DFT results

[r2SCAN meta-GGA] calcium tungsten oxide [P2/c, No. 13]: bulk modulus = 84 GPa [measured: CaWO4 (scheelite, I41/a): bulk modulus 74 GPa (powder, ADXRD in diamond-anvil cell)]
[r2SCAN+rVV10] Ba₂GeSe [Cmcm, No. 63]: bulk modulus = 35 GPa
[r2SCAN+rVV10] SnAsSe₄ [C2/m, No. 12]: bulk modulus = 32 GPa
[r2SCAN meta-GGA] Cs₆K₇ [P6₃/mmc, No. 194]: bulk modulus = 2 GPa
[r2SCAN+U] CrGeIrO₆ [P4₂nm, No. 102]: bulk modulus = 251 GPa
[r2SCAN+U] CuCrSbO₆ [P4₂nm, No. 102]: bulk modulus = 216 GPa
[r2SCAN meta-GGA] Cs₂KAgF₆ [Fm3̄m, No. 225]: bulk modulus = 37 GPa
[r2SCAN+U] CoTiV₄O₁₂ [C2, No. 5]: bulk modulus = 56 GPa